DFT results

Task: estimate the HSE06@PBE result for Al1 As3 Ga1 In1 in Imm2, no. 44.
Answer: calculated band gap 1.2 eV

Task: estimate the HSE06 result for a sheet of SnSSe (remark: doubtful).
Answer: electron affinity 5.2 eV

Q: What does PBEsol give for As3 Bi1 Fe4 Li4 in P4mm, no. 99 (-0.8% uniaxial strain parallel to [001])?
A: The volume is 15 Å³/atom.

When Fe0.5Ni0.5 (alloy, Fm-3m) at ambient pressure is measured, the saturation moment per atom is 1.56 μB (single crystal, 300 K, disordered, volume magnetization).
Task: estimate the LAK result for Fe1 Ni1 in Pm3̄m, no. 221 (under 7.5 GPa).
Answer: net moment 1.9 μB/atom

Q: What does LDA give for Ca1 Co5 Hf1 Ni5 in Cmm2, no. 35?
A: The volume is 12 Å³/atom.

Q: What does PBEsol give for Al3 La2 Sn1 in Pmm2, no. 25?
A: The density is 5.241 g/cm³, the mean distance to the nearest neighbour is 2.818 Å, the lattice constant a is 4.329 Å, the lattice constant b is 4.491 Å, the lattice constant c is 7.782 Å and the mean distance from the Sn site to its 3 nearest neighbours is 2.652 Å.

Task: estimate the WC result for fluorite-type NiSi₂ ((001) plane strained biaxially by -1.5%).
Answer: calculated band gap 0.0 eV

Q: What does rev-vdW-DF2 give for Co8 Mo1 Nb2 Ti1 in P4̄m2, no. 115?
A: The density of states within about 0.4 eV of the Fermi level is 1.614 states/eV per atom, the spin polarisation near the Fermi level is -9.15 % and the largest spin moment on one atom is 0.412 μB.

In experiments on PtSi (Pnma), the volume is 14.95 Å³/atom (diffraction).
Task: estimate the PET-OMat-S (machine-learned potential) result for orthorhombic PtSi in Pnma.
Answer: volume 15 Å³/atom

Q: What does PET-OMAD-S (machine-learned potential) give for C1 Si1 W2 in P4/mmm, no. 123?
A: The volume is 13 Å³/atom.

Task: estimate the PET-OMat-S (machine-learned potential) result for Pb1 S1 Se2 Sn2 in P3̄m1, no. 164 (-3.6% biaxial (112̄0) strain at constant perpendicular cell length).
Answer: energy relative to the unstrained cell 27.29 meV/atom and mean in-plane stress, positive in tension -4.797 GPa

Task: estimate the PBE result for ordered W₀.₅Mo₀.₅S₃ in P4mm, no. 99.
Answer: energy of formation -0.1 eV/atom

Q: What does PBE give for Pt4GeSi3 in Pmc21 (+2% uniaxial strain along [010], other dimensions held) (remark: doubtful: the average over energy may be far from the value at the Fermi level itself, and can even change the other way)?
A: The density of states within about 0.4 eV of the Fermi level is 0.279 states/eV per atom.

Task: estimate the LDA result for SnReS4 in P2/m.
Answer: volume 19 Å³/atom

Task: estimate the PBE result for AgCuIn2Se2S2 in P-4 (+0.8% biaxial strain in the (100) plane).
Answer: lattice constant c 11.83 Å, density 5.108 g/cm³, mean distance to the nearest neighbour 2.462 Å, shortest distance from Se to its first shell of neighbours 2.482 Å, longest distance from Se to its first shell of neighbours 2.649 Å and strain normal to the (100) plane -1.136 %

Q: What does PBEsol give for C1 Ge4 Si3 in Cm, no. 8?
A: The volume is 19 Å³/atom.